C2H8INS (P21/c): calculated and measured properties

### Volume
| source | value | notes |
|---|---|---|
| r2SCAN+rVV10 | 11.86 Å³/atom | calculated |
| lab | 11.91 Å³/atom | 150 K, diffraction |